First-principles data

At the PW91 level, Si₂GeSn (space group R3m) shows a volume of 25.2 Å3/atom.

According to PBEsol, NbMnIrNi (space group Pmm2) (ε_[100] = -0.5%, uniaxial) has a volume of 13.4 Å3/atom.

According to LDA, AuCu₂ (space group P3̄m1) (ε_[0001] = -2%, uniaxial) has a volume of 13.2 Å3/atom.

According to r2SCAN, SnGeSi₃ (space group R3m) has a volume of 23.4 Å3/atom.

According to PBEsol, In₄SbP₃ (space group P4̄3m) has a volume of 27.6 Å3/atom.

According to rev-vdW-DF2, WNbP2Br2 (space group P-6m2) (+1.6% biaxial strain in the (0001) plane) has a volume of 19.7 Å3/atom.

According to PBE, divanadium carbide (space group P3̄m1) has a volume of 11.0 Å3/atom. In the lab, V2C (Pbcn) shows a volume of 10.99 Å³/atom (diffraction).

According to PET-OMat-S (machine-learned potential), Na₃GdBr₆ (space group R3) has a volume of 32.5 Å3/atom.

At the PBEsol level, NiCu2 (space group Fm-3m) shows a volume of 13.0 Å3/atom.

According to PBE, LaYNb₂O₈ (space group C2) has a volume of 13.5 Å3/atom.

According to PBEsol, Pb₂HfZrO₆ (space group P4/mmm) (at p = 6 GPa) has a volume of 13.6 Å3/atom.

According to revPBE, ScAu₂ (space group I4/mmm) has a volume of 18.9 Å3/atom.

At the PBEsol level, Hf₂Zr₃C₅ (space group R3̄m) shows a volume of 12.5 Å3/atom.

At the PET-MAD-S 1.6 (machine-learned potential) level, cadmium sulphide (space group P6₃/mmc) (at p = 3 GPa) shows a volume of 19.8 Å3/atom. When CdS (F-43m) at ambient pressure is measured, the volume is 24.81 Å³/atom (diffraction).

According to MACE-MPA-0 (machine-learned potential), beta-NiZn (space group Pm3̄m) has a volume of 12.1 Å3/atom. Experiment gives NiZn (Pm-3m) a volume of 12.30 Å³/atom (diffraction).

According to PBE+U, Eu2NdNi13B2 (space group P6/mmm) has a volume of 13.4 Å3/atom.